Computed values

When NiPS3 in C2/m is calculated with r2SCAN, the largest spin moment on one atom is 1.382 μB. Experimentally, it has an ordered moment of 1.05 μB (monoclinic layered honeycomb, for Ni, quoted from earlier experiment).
We ran PBE+U on LiFeF3 in Cmc21 and found that its largest spin moment on one atom is 3.780 μB.
We ran PBE+U on Eu2YMn in Pnma and found that its largest spin moment on one atom is 6.830 μB.
When Fe1 O7 V3 in R-3 is calculated with PBE+U, the largest spin moment on one atom is 4.210 μB.
We ran PBE on Co1 Ga3 Zr5 in P63/mcm and found that its largest spin moment on one atom is 0.000 μB.
When CuCrO2 in C2/m (+2.4% uniaxial strain along [001]) is calculated with LDA+U, the largest spin moment on one atom is 2.837 μB. In the lab, CuCrO2 (R-3m) shows an ordered moment of 2.8 μB (for Cr, give or take 0.2, the largest moment of an elliptical helix, at 5 K, by neutron diffraction, on a single crystal).
When Ba4 Co1 Mo1 O8 in Cmmm is calculated with r2SCAN, the largest spin moment on one atom is 2.690 μB.
When Mn2STe in R-3m is calculated with SCAN, the largest spin moment on one atom is 4.036 μB.